Calculated properties

Formula, Space group, Functional, Remark, Result, experiment
IrGe, Pnma, rev-vdW-DF2, -, lattice parameter a 5.581 angstrom; lattice parameter b 3.609 angstrom; c-axis lattice parameter 6.284 angstrom, "a = 5.605, b = 3.484, c = 6.296 Å (orthorhombic MnP-type, Pnma setting, single crystal X-ray diffraction, on the paper's own axes)"
cubic NaBrO₃ (sodium bromate), #198, r2SCAN0, -, static relative permittivity 5.5, "static permittivity 5.7 (298 K, constant stress, at 1 kHz)"
La3S4, I-43d, vdW-DF3-opt2, -, stiffness matrix element C33 133 GPa; stiffness matrix element C44 34.7 GPa; stiffness matrix element C66 34.7 GPa, -
tetragonal bismuth oxyiodide, #129, revPBE+D3, -, volume per atom 23.9 A^3/atom, volume 24.16 Å³/atom (diffraction)
A15 trivanadium silicide, -, RPBE, -, spin moment at the V site 0.00 μB, -
D022 VAl3, I4/mmm, r2SCAN-L, -, volume per atom 14.3 A^3/atom, -
Tm2ZnS4, Pnma, revTPSS, -, lattice parameter a 13.324 angstrom; lattice parameter b 7.759 angstrom; c-axis lattice parameter 6.261 angstrom, "a = 13.308, b = 7.769, c = 6.285 Å (diffraction, on the paper's own axes)"
PbBi2S4, Pnma, HSE06 hybrid DFT, it relaxed far from the starting structure, bulk modulus B0 29 GPa, "bulk modulus 43.9 GPa (galenobismutite, single crystal, single-crystal X-ray diffraction)"
demicheleite-(Br) (BiSBr), Pnma, B3LYP, it relaxed far from the starting structure, volume per atom 37.3 A^3/atom, volume 26.00 Å³/atom (diffraction)
monoclinic SmNbO₄ (samarium niobate), #15, DFT (PBEsol), "of the electrons alone, at long wavelengths", index of refraction 2.22; birefringence 0.127, -
wurtzite GaN, P63mc, vdW-DF3-opt2, without LO-TO splitting, ω_max(Γ) 667 cm-1, "highest zone-centre phonon 692 cm⁻¹ (300 K, inelastic x-ray scattering)"
NaInSe2, R-3m, PBE+D3, -, theoretical energy gap 1.04 eV, -
gamma-TiAl, P4/mmm, revPBE+D3, -, shear modulus (isotropic average) 80.5 GPa; isotropic Young's modulus 200 GPa; Poisson coefficient ν in the isotropic approximation 0.241; stiffness matrix element C11 230 GPa; stiffness matrix element C12 59.4 GPa; stiffness matrix element C13 97.4 GPa, "TiAl (L1_0, P4/mmm): Young's modulus 173 GPa (298 K); TiAl (γ, P4/mmm): shear modulus 75.7 GPa (298 K), Poisson's ratio 0.238"
yellow-phase cesium lead iodide, -, r2SCANh, -, theoretical energy gap 3.37 eV, -
InBr, Cmcm, r2SCAN0, -, volume per atom 33.1 A^3/atom, volume 32.67 Å³/atom (diffraction)
α-MoO3, Pnma, optB88-vdW, -, ΔHf -2.12 eV atom⁻¹, formation enthalpy -181.5 kcal/mol